Computed values

trigonal K2N2Ti (P-3m1, #164) was studied in PBEsol, where its volume equals 18 Å³ per atom.
Within r²SCAN+D3(BJ), monoclinic Nb2PtS6 (C2/m, #12) is found to have a volume of 19 Å³ per atom.
Experimentally, C34H16 (P21/c) has a volume of 9.23 Å³/atom (100 K, diffraction). C34H16 (P21/c) was studied in r²SCAN+rVV10, where its volume equals 9 Å³ per atom.
Within SevenNet-l3i5 (machine-learned potential), hexagonal AgGaU (P6_3/mmc, #194) is found to have a volume of 20 Å³ per atom.